Computed values

| formula | symmetry | system | method | remark | result | experiment |
|---|---|---|---|---|---|---|
| tetragonal Ir4La2SbSn3 | P-4m2 | - | r2SCAN meta-GGA | - | near-Fermi-level density of states (DOS, window half-width ≈ 0.4 eV) 0.456 states/eV per atom | - |
| tetragonal GePt9Ti2 | P4/mmm | Au incorporated on the Pt sublattice (site 1 of 4), site fraction 1/18 | DFT (PBEsol) | - | near-Fermi-level density of states (DOS, window half-width ≈ 0.4 eV) 0.611 states/eV per atom | - |
| monoclinic wolframite-type copper tungstate | - | - | DFT (PBEsol) | not the ground state | near-Fermi-level density of states (DOS, window half-width ≈ 0.4 eV) 0.325 states/eV per atom; degree of spin polarisation around EF -44.63 %; maximum spin magnetic moment on a single atom 0.618 μB | CuWO4 (triclinic cuproscheelite, P-1): ordered moment = 0.67 μB (for Cu) |
| tetragonal InLa2Pd4Si3 | P-4m2 | Au incorporated on the Pd sublattice (site 3 of 3), site fraction 1/16 | DFT (PBEsol) | - | near-Fermi-level density of states (DOS, window half-width ≈ 0.4 eV) 0.567 states/eV per atom | - |
| tetragonal SeTa2 | P4/nmm | Re incorporated on the Ta sublattice (14-fold site), site fraction 1/16 | rVV10 | - | near-Fermi-level density of states (DOS, window half-width ≈ 0.4 eV) 0.649 states/eV per atom | - |
| Nb5Mo4Cu | P4/mmm | neutral Cu-on-Mo antisite (8-fold site), 40-atom cell | BEEF-vdW | - | near-Fermi-level density of states (DOS, window half-width ≈ 0.4 eV) 0.820 states/eV per atom | - |
| orthorhombic AuCu2Pd6Sn3 | Pmmm | - | mBEEF | - | near-Fermi-level density of states (DOS, window half-width ≈ 0.4 eV) 0.405 states/eV per atom | - |
| tetragonal Au2Ti | I4/mmm | Mg incorporated on the Ti sublattice, 11.1% Mg-doped | N12 | - | near-Fermi-level density of states (DOS, window half-width ≈ 0.4 eV) 0.727 states/eV per atom; total spin magnetic moment of the cell 0.001 μB; maximum spin magnetic moment on a single atom 0.000 μB | - |
| orthorhombic CrCuInS4 | Imma | Fe incorporated on the Cu sublattice, site fraction 1/4 | DFT (PBEsol) | - | near-Fermi-level density of states (DOS, window half-width ≈ 0.4 eV) 0.512 states/eV per atom; degree of spin polarisation around EF 42.88 %; total spin magnetic moment of the cell 14.68 μB; maximum spin magnetic moment on a single atom 3.154 μB | - |
| monoclinic AlCLu | P21/m | - | HSE06 hybrid DFT | - | near-Fermi-level density of states (DOS, window half-width ≈ 0.4 eV) 0.097 states/eV per atom | - |
| tetragonal SbSn4Sr3 | I4/mcm | - | HSE06 hybrid DFT | - | near-Fermi-level density of states (DOS, window half-width ≈ 0.4 eV) 0.430 states/eV per atom | - |
| cubic IrLaYZn | F-43m | Gd incorporated on the La sublattice, site fraction 1/8 | DFT (PBEsol) | - | near-Fermi-level density of states (DOS, window half-width ≈ 0.4 eV) 0.594 states/eV per atom; degree of spin polarisation around EF -0.73 %; total spin magnetic moment of the cell 7.086 μB; maximum spin magnetic moment on a single atom 6.998 μB | - |
| PtZn3 | Pm-3m | Co substituting for Pt, 1 in 8 | HSE06 hybrid DFT | - | near-Fermi-level density of states (DOS, window half-width ≈ 0.4 eV) 0.280 states/eV per atom | - |
| tetragonal spinel O4V2Zn | - | Sn incorporated on the vanadium sublattice, site fraction 1/8 | optB86b-vdW+SOC | - | near-Fermi-level density of states (DOS, window half-width ≈ 0.4 eV) 0.510 states/eV per atom; total spin magnetic moment of the cell 1.673 μB; maximum spin magnetic moment on a single atom 1.902 μB; magnitude of the largest atomic orbital magnetic moment 0.035 μB | - |
| trigonal In3Pt2 | P-3m1 | Au incorporated on the Pt sublattice, site fraction 1/18 | DFT (PBEsol) | - | near-Fermi-level density of states (DOS, window half-width ≈ 0.4 eV) 0.235 states/eV per atom | - |
| monoclinic Ge2NiPd2V | P21/m | - | PBEsol+SOC | - | near-Fermi-level density of states (DOS, window half-width ≈ 0.4 eV) 0.614 states/eV per atom | - |
| Pt7Al | Fm-3m | - | DFT (PBEsol) | - | near-Fermi-level density of states (DOS, window half-width ≈ 0.4 eV) 0.973 states/eV per atom | - |
| Pt3Al | P4/mbm | - | DFT-LDA | - | near-Fermi-level density of states (DOS, window half-width ≈ 0.4 eV) 0.546 states/eV per atom | - |
| tetragonal AlCaSiZn2 | I-4m2 | neutral vacant Ca site, cell size N_atoms = 25 | r2SCAN meta-GGA | - | near-Fermi-level density of states (DOS, window half-width ≈ 0.4 eV) 0.256 states/eV per atom | - |
| Ir3Ni | P4/mmm | neutral Ni-on-Ir antisite (next to 12 Ir), 32-atom cell | DFT (PBEsol) | - | near-Fermi-level density of states (DOS, window half-width ≈ 0.4 eV) 1.214 states/eV per atom | - |
| rhombohedral Al2CaPt7Sr2 | R-3m | Cd incorporated on the Al sublattice, 25% Cd-doped | r²SCAN+SOC | - | near-Fermi-level density of states (DOS, window half-width ≈ 0.4 eV) 0.430 states/eV per atom | - |
| tetragonal PdRhY2 | P4/mmm | - | DFT (PBEsol) | - | near-Fermi-level density of states (DOS, window half-width ≈ 0.4 eV) 0.568 states/eV per atom | - |
| cubic IrTiV2 | F-43m | Cr incorporated on the vanadium sublattice (next to 4 Ti and 4 V), site fraction 1/16 | BEEF-vdW | - | near-Fermi-level density of states (DOS, window half-width ≈ 0.4 eV) 0.804 states/eV per atom | - |
| rhombohedral Pd20Te7 | R-3 | Br incorporated on the Te sublattice (12-fold site), site fraction 1/14 | vdW-DF2 | - | near-Fermi-level density of states (DOS, window half-width ≈ 0.4 eV) 0.458 states/eV per atom | - |
| SrZn4Ge3 | P4/mmm | neutral Zn interstitial, 32-atom cell | mBEEF | - | near-Fermi-level density of states (DOS, window half-width ≈ 0.4 eV) 0.231 states/eV per atom | - |
| tetragonal Ga2NbTa2 | P4/mbm | W incorporated on the Ta sublattice, site fraction 1/12 | r²SCAN+SOC | - | near-Fermi-level density of states (DOS, window half-width ≈ 0.4 eV) 0.329 states/eV per atom | - |
| IrRh2Al8 | P1 | neutral Al vacancy (site 4 of 8), 33-atom cell | HSE06 hybrid DFT | - | near-Fermi-level density of states (DOS, window half-width ≈ 0.4 eV) 0.273 states/eV per atom | - |
| tetragonal Ni2VZn | P4/mmm | neutral vacant Ni site, cell size N_atoms = 32 | DFT-LDA | - | near-Fermi-level density of states (DOS, window half-width ≈ 0.4 eV) 0.750 states/eV per atom | - |
| tetragonal MoTi5Zn4 | P4/mmm | - | r2SCAN meta-GGA | - | near-Fermi-level density of states (DOS, window half-width ≈ 0.4 eV) 0.770 states/eV per atom | - |
| Si3C2Ge | Pmn21 | neutral Si-on-Ge antisite, 24-atom cell | GFN1-xTB (tight binding) | - | near-Fermi-level density of states (DOS, window half-width ≈ 0.4 eV) 0.129 states/eV per atom | - |
| MoAl12 | Im-3 | - | HSE12s | doubtful | near-Fermi-level density of states (DOS, window half-width ≈ 0.4 eV) 0.258 states/eV per atom | - |
| tetragonal Bi8Rh3Y4 | P-4m2 | - | r2SCAN meta-GGA | - | near-Fermi-level density of states (DOS, window half-width ≈ 0.4 eV) 0.603 states/eV per atom | - |